{"formula": "CrPbCsCl6", "sg": "P312", "xc": "r2SCAN+U+rVV10", "volume per atom [Å^3/atom]": 34}
{"formula": "Pd2TaAl", "sg": "P4/mmm", "xc": "r²SCAN", "volume per atom [Å^3/atom]": 15}
{"formula": "C30H16CuN6O2", "sg": "P-1", "xc": "r2SCAN+rVV10", "volume per atom [Å^3/atom]": 10}
{"formula": "Al4Ga3AgLa2", "sg": "P-4m2", "xc": "r²SCAN", "volume per atom [Å^3/atom]": 21}
{"formula": "SnAlAu3Ca", "sg": "C2/c", "xc": "r²SCAN", "volume per atom [Å^3/atom]": 22}
{"formula": "Bi3In8", "sg": "C2/m", "xc": "r2SCAN+rVV10", "volume per atom [Å^3/atom]": 28}
{"formula": "BaVAs2O8", "sg": "C2/m", "experiment": "BaVAs2O8 (P21/c): volume = 13.99 Å³/atom (diffraction)", "xc": "r2SCAN+U", "volume per atom [Å^3/atom]": 14}
{"formula": "GaZn15", "sg": "P-6m2", "xc": "r²SCAN", "volume per atom [Å^3/atom]": 15}
{"formula": "Ti4C3Bi", "sg": "R-3m", "xc": "r²SCAN", "volume per atom [Å^3/atom]": 13}
{"formula": "K8CmO6", "sg": "R-3", "xc": "r²SCAN", "volume per atom [Å^3/atom]": 19}
{"formula": "InCdRh2", "sg": "Fm-3m", "xc": "r²SCAN", "volume per atom [Å^3/atom]": 16}
{"formula": "AgPd(IO3)3", "sg": "P-1", "experiment": "volume = 15.61 Å³/atom (173 K, diffraction)", "xc": "r²SCAN", "volume per atom [Å^3/atom]": 16}
{"formula": "Ba4Sb2N", "sg": "I4/mmm", "xc": "r2SCAN+rVV10", "volume per atom [Å^3/atom]": 36}
{"formula": "C19H17BrO2", "sg": "P21", "xc": "r2SCAN+rVV10", "volume per atom [Å^3/atom]": 10}
{"formula": "Cs3Ca2PaO6", "sg": "C2/m", "xc": "r²SCAN", "volume per atom [Å^3/atom]": 19}
{"formula": "RaWN3", "sg": "C2/m", "xc": "r²SCAN", "volume per atom [Å^3/atom]": 18}
{"formula": "RhCoV6", "sg": "Pm-3", "xc": "r²SCAN", "volume per atom [Å^3/atom]": 13}
{"formula": "Ag4Pd3", "sg": "C2/m", "xc": "r²SCAN", "volume per atom [Å^3/atom]": 17}
{"formula": "CuGdCaSe2S", "sg": "Cmcm", "xc": "r²SCAN", "volume per atom [Å^3/atom]": 22}
{"formula": "La4Co3CrO12", "sg": "P-1", "xc": "r2SCAN+U", "volume per atom [Å^3/atom]": 11}
{"formula": "Al3PdIr2", "sg": "P4/mmm", "xc": "r²SCAN", "volume per atom [Å^3/atom]": 14}
{"formula": "CoCaSi2", "sg": "R-3m", "xc": "r²SCAN", "volume per atom [Å^3/atom]": 17}
{"formula": "PrPdIn2", "sg": "I4mm", "experiment": "volume = 22.60 Å³/atom (diffraction)", "xc": "r²SCAN", "volume per atom [Å^3/atom]": 23}
{"formula": "NpCuBiO6", "sg": "P-31c", "xc": "r²SCAN", "volume per atom [Å^3/atom]": 14}
{"formula": "ZnSr2O2Cl2", "sg": "I4/mmm", "xc": "r²SCAN", "volume per atom [Å^3/atom]": 18}
{"formula": "CuBaS3", "sg": "P21", "xc": "r2SCAN+rVV10", "volume per atom [Å^3/atom]": 24}
{"formula": "SnVO5P", "sg": "P-1", "xc": "r2SCAN+U", "volume per atom [Å^3/atom]": 13}
{"formula": "Ru5MnNb6", "sg": "Immm", "xc": "r²SCAN", "volume per atom [Å^3/atom]": 16}
{"formula": "VK3O3Se", "sg": "R3c", "xc": "r²SCAN", "volume per atom [Å^3/atom]": 22}
{"formula": "YRhAl3", "sg": "Pnma", "xc": "r²SCAN", "volume per atom [Å^3/atom]": 19}
{"formula": "SnNaK2Cl5", "sg": "Cmc21", "xc": "r2SCAN+rVV10", "volume per atom [Å^3/atom]": 28}
{"formula": "Pd6GeSb", "sg": "P4/mmm", "xc": "r²SCAN", "volume per atom [Å^3/atom]": 16}